Compound; Space group; Theory; Volume [A^3/atom]; experiment
AlCo4Mn3; I4/mmm; DFT (r2SCAN); 11.4; -
B2Na2O10TeY2; P21/c; r2SCAN+rVV10; 11.9; volume 12.00 Å³/atom (293 K, diffraction)
rorisite (calcium fluorochloride); P4/nmm; DFT (r2SCAN); 17.1; volume 17.23 Å³/atom (diffraction)
NdTb; P63/mmc; DFT (r2SCAN); 33.7; -
delafossite cuprous ferrite; -; r2SCANh; 11.3; volume 11.41 Å³/atom (diffraction)
La2OSn; Cmcm; hybrid DFT (HSE06); 27.5; -
α-B2O3; P3121; DFT (r2SCAN); 9.2; volume 9.05 Å³/atom (diffraction)
NaSe5Sn4; I4/m; r2SCAN+rVV10; 25.8; -
B6Cr2V3; Cmmm; DFT (r2SCAN); 8.3; -
Br2O5Sb4; P21/c; rev-vdW-DF2; 21.1; volume 20.61 Å³/atom (293 K, diffraction)
half-Heusler PtSnTh; -; r2SCAN+rVV10; 25.9; -
Br3HgLi; Pnma; r2SCAN+rVV10; 27.7; -